r²SCAN+U gives tetragonal Ba2MnF6 in I4/mmm an atomic volume of 15.8 Å^3/atom. r²SCAN+rVV10 predicts that rhombohedral HgB2O3F in R-3 has an atomic volume of 12.5 Å^3/atom. r²SCAN+rVV10 gives monoclinic Ga3SbTe3 in Cm an atomic volume of 30.2 Å^3/atom. r²SCAN+rVV10 predicts that hexagonal Ni2MnSe3 in P6_3/mcm has an atomic volume of 17.1 Å^3/atom. r²SCAN predicts that Mg2Rh5H13 in P4/mmm has an atomic volume of 8.8 Å^3/atom. Experiment gives MnPd (P4/mmm) a volume of 14.84 Å³/atom (diffraction). r²SCAN predicts that CuAu-I-type MnPd has an atomic volume of 14.7 Å^3/atom. r²SCAN predicts that orthorhombic LaNi in Cmcm has an atomic volume of 22.7 Å^3/atom. GGA-PBE gives hexagonal Ti2OS in P6_3/mmc an atomic volume of 12.2 Å^3/atom. GGA-PBE predicts that tetragonal La2Au2InSb in I-42d has an atomic volume of 28.8 Å^3/atom. r²SCAN gives tetragonal Hf2Ag7 in I4/mmm an atomic volume of 18.4 Å^3/atom. r²SCAN gives Ag3Co(CN)6 in P-31m an atomic volume of 17.8 Å^3/atom. GGA-PBE gives rhombohedral LiCa2IO6 in R-3 an atomic volume of 12.2 Å^3/atom. In experiments on LiV2O5 (Cmcm), the volume is 12.53 Å³/atom (diffraction). r²SCAN+U gives monoclinic LiV2O5 in C2 an atomic volume of 12.1 Å^3/atom. r²SCAN+rVV10 gives orthorhombic NaVF3 in Fddd an atomic volume of 13.7 Å^3/atom. GGA-PBE gives B20 PtGa an atomic volume of 15.4 Å^3/atom. GGA-PBE predicts that MgB2C2 in Pbcn has an atomic volume of 9.6 Å^3/atom. r²SCAN+rVV10 predicts that trigonal rubidium hexafluoroplatinate(IV) (Rb2PtF6) in P-3m1 has an atomic volume of 15.7 Å^3/atom. As measured, NaUO3 (Pnma) has a volume of 14.11 Å³/atom (diffraction). r²SCAN+U predicts that NaUO3 in Pnma has an atomic volume of 14.1 Å^3/atom. r²SCAN+D4 gives monoclinic P2S2F3 in Cm an atomic volume of 19.3 Å^3/atom. r²SCAN+rVV10 gives trigonal MgMnTe2 in P-3m1 an atomic volume of 25.3 Å^3/atom. r²SCAN+rVV10 gives K2Tl2Al3F13 in P21/c an atomic volume of 14.1 Å^3/atom. r²SCANh predicts that orthorhombic YbHf3O7 in Cmcm has an atomic volume of 12.4 Å^3/atom. r²SCAN+rVV10 gives orthorhombic ordered Cs0.5Na2.5As in Immm an atomic volume of 32.5 Å^3/atom. GGA-PBE predicts that Sr2ScPaO6 in P21/c has an atomic volume of 14.8 Å^3/atom. r²SCAN+rVV10 gives monoclinic NdC4SeI in Pm (spin-unpolarized) an atomic volume of 21.2 Å^3/atom. r²SCAN predicts that BaMg5Sb4 in P-3m1 has an atomic volume of 29.3 Å^3/atom. r²SCAN predicts that orthorhombic ScFeCo in Imma has an atomic volume of 14.3 Å^3/atom. r²SCAN gives W2Pt6In2P in P4/mmm an atomic volume of 16.2 Å^3/atom. GGA-PBE predicts that rhombohedral nickel(III) oxide (Ni2O3) in R-3c has an atomic volume of 9.1 Å^3/atom. r²SCAN gives tetragonal TiFeAlC in P4/nmm an atomic volume of 11.7 Å^3/atom. r²SCAN+U+rVV10 gives monoclinic RbCoO2 in P2_1/c an atomic volume of 17.1 Å^3/atom. Experiment gives Li2PtF6 (P42/mnm) a volume of 10.93 Å³/atom (150 K, diffraction). r²SCAN+rVV10 gives tetragonal lithium hexafluoroplatinate(IV) (Li2PtF6) in P4_2/mnm an atomic volume of 10.6 Å^3/atom.